At the r2SCAN level, intermetallic KTlBi (C2/m, monoclinic) shows a total magnetic moment per atom of 0.00 μB per atom.
At the r2SCAN level, chalcopyrite CdSiAs2 (I-42d, tetragonal) shows a calculated minimum direct band gap of 1.09 eV. Experimentally, it has a band gap of 1.55 eV (chalcopyrite, 298 K, direct).
According to r2SCAN, the hafnium tin oxide HfSnO4 (Cmmm, orthorhombic) has an ion-clamped dielectric constant of 4.18, a min. optical phonon freq. of 121 1/cm and a highest zone-centre vibrational frequency including the LO shift of 778 1/cm.
According to r2SCAN, the sodium tantalum oxide Na5TaO5 (C2/c, monoclinic) has a κ_ph,a (300 K, r2SCAN BTE) of 3.45 W/(m·K), a r2SCAN lattice thermal conductivity κ_L in the b direction at 300 K from the phonon Boltzmann equation of 2.64 W/(m·K), a c-axis lattice thermal conductivity at 300 K from the Boltzmann transport equation with r2SCAN of 2.93 W/(m·K), a mean free path above which phonons carry half of the heat at 300 K (Boltzmann transport, r²SCAN) of 20.4 nm, a κ_L (avg., isotopically pure, 300 K, r2SCAN-BTE) of 3.07 W/(m·K) and a four-phonon scattering rate of heat-carrying phonons normalized to their total rate at 300 K (Boltzmann equation, r2SCAN functional) of 7.3 %.
At the HSE06 level, the titanium tin oxide TiSn3O8 (Immm, orthorhombic) shows an enthalpy of formation of -2.03 eV atom⁻¹.
According to PBEsol, the (102) surface of BaZn2Sb2 (Pnma) has an E_vac − E_F of 2.93 eV.
According to r2SCAN, rock-salt MnO (Fm-3m, cubic) has a cell volume per atom of 10.8 A^3/atom. As measured, it has a volume of 11.02 Å³/atom (diffraction).
At the Boltzmann equation in r²SCAN+rVV10, with Mg's mass set to 65.4 level, the magnesium zinc selenide MgZn2Se3 (Cc, monoclinic) (temperature: 300, mass of: Mg, mass: 65.4) shows a four-phonon contribution to the total scattering rate of heat-carrying phonons at 300 K with one element's mass modified (BTE, r2SCAN) of 15.1 %, a mean free path above which phonons carry half of the heat at 300 K (Boltzmann transport equation, r²SCAN, altered mass for one element) of 139.6 nm, a lattice thermal conductivity along the a axis at 300 K from the Boltzmann transport equation in r2SCAN with the atomic mass of one element changed of 12.41 W/(m·K), a b-axis lattice thermal conductivity at 300 K (BTE, r2SCAN) with the atomic mass of one element changed of 11.51 W/(m·K) and a lattice thermal conductivity along the c axis at 300 K (BTE, r2SCAN, one element's mass modified) of 12.37 W/(m·K).
At the r2SCAN level, intermetallic SrCa2Mg (Cmcm, orthorhombic) shows a total magnetic moment per atom of 0.03 μB per atom.
According to r2SCAN, the (101) facet of intermetallic VAl (P4/mmm, tetragonal) has a surface energy of 1.54 J/m^2.
According to r²SCANh, ilmenite-type ZnTiO3 (R-3) has a total magnetic moment per atom of 0.00 μB per atom.
At the HSE06 level, MgCd2Se2S (Cmc21, orthorhombic) shows a cell volume per atom of 26.8 A^3/atom.
At the r2SCAN level, β-CaAlF5 shows a cell volume per atom of 12.9 A^3/atom. Experimentally, CaAlF5 (C2/c) has a volume of 13.09 Å³/atom (diffraction).
At the harmonic phonons in HSE06 (as a correction to r²SCAN's) level, the barium silver oxide BaAg2O2 (I41/amd, tetragonal) shows a highest Γ-point phonon frequency without LO-TO splitting (HSE06) of 517 1/cm, a HSE06 imaginary soft-mode frequency (most negative value, 0 if none) of -65 1/cm, a wavenumber of the lowest-lying q = 0 optical phonon at the HSE06 level (negative for an unstable mode) of -30 1/cm, a lowest HSE06 phonon frequency among modes that double the primitive cell (negative if imaginary) of -64.9 1/cm and a maximum phonon frequency (HSE06) of 567 1/cm.
At the r2SCAN level, Th2C2As (C2/c, monoclinic) shows a calculated band gap of 0.00 eV.
According to r2SCAN, the (30-31) surface of NaAg3Ga2 (P6/mmm) has a surface energy of 0.77 J/m^2.
At the r²SCAN+U level, the indium vanadium oxide In2V2O7 (C2/m, monoclinic) shows a bulk modulus K of 133 GPa.
According to anisotropic Eliashberg theory in r²SCAN, Ti4CO (I41md) has a r2SCAN superconducting critical temperature from the anisotropic Eliashberg equations of 0.0 K.
According to r2SCAN, B-Ta2O5 (C2/c) has a bulk modulus K of 139 GPa.
According to HSE06, the magnesium vanadium oxide MgV3O7 (Pnma, orthorhombic) (remark: without scattering by spins) has an average lattice thermal conductivity without isotope scattering at 300 K from the Boltzmann transport equation using HSE06 of 2.68 W/(m·K).
At the r2SCAN level, AgZn2BO4 (I-42m, tetragonal) shows a κ_ph,a (300 K, r2SCAN BTE) of 7.15 W/(m·K), a r2SCAN lattice thermal conductivity κ_L in the b direction at 300 K from the phonon Boltzmann equation of 7.15 W/(m·K), a c-axis lattice thermal conductivity at 300 K from the Boltzmann transport equation with r2SCAN of 5.25 W/(m·K), a mean free path above which phonons carry half of the heat at 300 K (Boltzmann transport, r²SCAN) of 38.8 nm, a κ_L (avg., isotopically pure, 300 K, r2SCAN-BTE) of 6.69 W/(m·K) and a four-phonon scattering rate of heat-carrying phonons normalized to their total rate at 300 K (Boltzmann equation, r2SCAN functional) of 14.5 %.
According to Boltzmann equation in r²SCAN, the strontium gallium tantalum oxide SrGaTaO5 (C2/c, monoclinic) has an off-diagonal share of the lattice thermal conductivity at 300 K from r2SCAN Boltzmann transport of 10.30 %, a max/min LTC anisotropy at 300 K (DFT-r2SCAN + BTE) of 1.77, a lowest directional κ_L at 300 K (r2SCAN, phonon BTE) of 3.13 W/(m·K), an average phonon broadening relative to mode frequency at 300 K from the BTE with the r2SCAN functional of 2.59 % and a r2SCAN direction-averaged lattice thermal conductivity κ_L at 300 K of 4.16 W/(m·K).
At the r²SCAN+U level, MgMnSnO4 (Imma) shows an enthalpy of formation of -2.31 eV atom⁻¹.
At the r2SCAN level, intermetallic Zr5Zn4 (P63/mcm, hexagonal) shows a width of the photon-energy interval showing hyperbolic behaviour of 0.00 eV, a C* of 6, a L* value of 76.8, an a* (redness/greenness) of 2, a b* component in CIE L*a*b* color space of 6 and a smallest eigenvalue of the plasma frequency tensor of 2.00 eV.